Calculated properties

monoclinic AgVF₆ (space group C2/m, monoclinic) by DFT (PBEsol) (remark: without LO-TO splitting) -> ω_max(Γ) 621 cm-1
cubic MgS (space group F4̄3m, cubic) by WC (remark: without LO-TO splitting) -> ω_max(Γ) 340 cm-1; vs measured: MgS (Fm-3m): highest zone-centre phonon = 240 cm⁻¹ (infrared spectroscopy)
rhombohedral Pb₂Zn₃Se₄Te (space group R3m, rhombohedral) by r2SCAN meta-GGA (remark: without LO-TO splitting) -> ω_max(Γ) 207 cm-1
tetragonal HfTiGe (space group I4/mmm, tetragonal) by HSE12s (remark: without LO-TO splitting) -> ω_max(Γ) 348 cm-1
trigonal Sr₂CN₂F₂ (space group P3̄m1, trigonal), -0.5% uniaxial strain parallel to [11̄00] by SevenNet-l3i5 (machine-learned potential) (remark: without LO-TO splitting) -> ω_max(Γ) 2136 cm-1
rhombohedral H₆O₂ICl (space group R3m, rhombohedral), (0001)-plane biaxial strain: -1% by optB88-vdW (remark: doubtful: it relaxed to a cell whose proportions differ from the given one's by over 8%; without LO-TO splitting) -> ω_max(Γ) 2814 cm-1
cubic TaZrMn₄ (space group F4̄3m, cubic) by HSE06 hybrid DFT (remark: doubtful; without LO-TO splitting) -> ω_max(Γ) 358 cm-1
tetragonal LiLuS₂ (space group I4₁/amd, tetragonal) by PET-OMat-S (machine-learned potential) (remark: without LO-TO splitting) -> ω_max(Γ) 289 cm-1